{"formula": "Cu₂GeS₃", "sg": "#36", "xc": "HSE06", "calculated lowest direct bandgap [eV]": 1.50, "measured": "Cu2GeS3 (Cc): band gap 1.59 eV (exciton photoluminescence)"}
{"formula": "BiLiS₂", "sg": "#166", "xc": "HSE06", "calculated lowest direct bandgap [eV]": 2.03, "calculated density [g/cm³]": 5.46, "E_compound − E_competing phases [meV per atom]": 2}
{"formula": "SrO₂", "sg": "#205", "xc": "HSE06", "calculated lowest direct bandgap [eV]": 5.25, "calculated density [g/cm³]": 4.17, "E_compound − E_competing phases [meV per atom]": 83, "measured": "SrO2 (tetragonal, I4/mmm): density 4.71 g/cm³ (X-ray density)"}
{"formula": "CuSr₂O₂F₂", "sg": "#139", "xc": "r²SCAN", "calculated lowest direct bandgap [eV]": 1.14}